Simulation summary

Co3Zn2O8 [P63mc]; r2SCAN meta-GGA; unit-cell edge length a: 5.646 angstrom; lattice parameter c: 9.232 angstrom
rutile titanium(IV) oxide(100), 11.5 Å thick film; HSEsol; IP: 8.75 eV [expt.: TiO2 (P42/mnm): ionisation energy 7.36 eV (single crystal, (001) face, photoelectron spectroscopy)]
C1 Hf3 N3 Ti1 [R3m]; DFT (PBE); enthalpy of formation: -1.57 eV per atom
F2 Na1 Tl1 [R-3m], lead dopant on a sodium site, on 1 of 7 sublattice sites; SCAN (remark: doubtful: it includes the strain energy of another functional's geometry); ΔE_sub: 2.30 eV
C1 Hf1 N1 Ta1(11-20) [R3m], 7.9 Å thick film; DFT (PBEsol); electronic DOS in a window of about ±0.2 eV centered on the Fermi energy: 0.416 states/eV per atom
EuGe2-type barium silicide(11-20), 10.2 Å thick film; DFT (PBE); work function: 3.04 eV
WMoS4 [Pmma], sheet, 3 layers; optB88-vdW; IP: 5.57 eV
orthorhombic Ag2SO4 [Fddd], (001) surface, 6.1 Å film; DFT (PBE); specific surface energy: 0.27 J/m2
CaGe2 [P-3m1], (11-20) surface, 14.2 Å film; PET-OMAD-S (machine-learned potential); specific surface energy: 0.73 J/m2
As1 Ga3 P2(100) [I-4m2], 7.8 Å thick film; HSE06@PBE; IP: 5.58 eV
S1 Se1 Ti1 [P3m1], nanosheet, 2-layer-thick film; PBE+D3(BJ) (remark: doubtful); work function: 5.52 eV
ordered W0.25Mo0.75Se0.5Te1.5 [P3m1], vanadium dopant on a molybdenum site (site 1 of 3), on 1 of 9 sublattice sites; rVV10; unit-cell edge length a: 3.547 angstrom; lattice parameter c: 27.66 angstrom; average distance from the dopant site to its 6 nearest neighbors: 2.631 angstrom; volumetric strain based on volume per atom: -0.377 %
Hf1 Se6 Zr2 [R-3], nanosheet, 3-layer-thick film; HSE06@PBE; computed band gap: 1.28 eV
Na6ZnGe2 [C2/m]; r2SCAN meta-GGA; shortest interatomic contact: 2.386 angstrom
2H-lanthanum(II) bromide, strontium dopant on a lanthanum site, on 1 of 8 sublattice sites; r2SCAN+rVV10 (remark: doubtful); electronic DOS in a window of about ±0.4 eV centered on the Fermi energy: 0.807 states/eV per atom
Ag1 Co1(11-20) [P-6m2], 6.7 Å thick film; DFT (PBEsol); net magnetic moment μ: 0.87 μB/atom